Simulation summary

| crystal | symmetry | case | method | remark | volume [Å³/atom] | experiment |
|---|---|---|---|---|---|---|
| cubic AlFeRuTa | #216 | - | HSE06 hybrid DFT | - | 14 | - |
| rhombohedral Hg5SSeTe3 | #160 | -1.6% biaxial strain in the (0001) plane | r2SCAN meta-GGA | - | 32 | - |
| orthorhombic Al3AgNiRh | #38 | - | MACE-MPA-0 (machine-learned potential) | - | 14 | - |
| L12 HfPt3 | Pm-3m | - | rev-vdW-DF2 | - | 16 | HfPt3 (P63/mmc): volume = 15.83 Å³/atom (diffraction) |
| monoclinic Cu7Au3 | #12 | - | MACE-MPA-0 (machine-learned potential) | - | 14 | - |
| monoclinic C2H4Sb4 | #9 | - | r2SCAN+D3(BJ) | - | 20 | - |
| CeCu2Si2 | I4/mmm | - | MS1 | - | 16 | volume = 16.59 Å³/atom (198 K, diffraction) |
| orthorhombic Al6Ag2NiMo | #38 | -1% uniaxial strain along [100] | EAM (force field) | doubtful: it relaxed to a cell whose proportions differ from the given one's by over 8% | 17 | - |
| alpha-lead monoxide | #129 | +1% uniaxial strain along [100] | rVV10 | - | 21 | unstrained PbO (P4/nmm): volume = 19.83 Å³/atom (295 K, diffraction) |
| tetragonal Al5CoAg4 | #123 | - | MACE-MPA-0 (machine-learned potential) | - | 16 | - |
| tetragonal InB4N5 | #82 | - | DFT (PBEsol) | - | 7 | - |
| cubic PuGe3 | #221 | - | r2SCAN meta-GGA | not the ground state | 19 | - |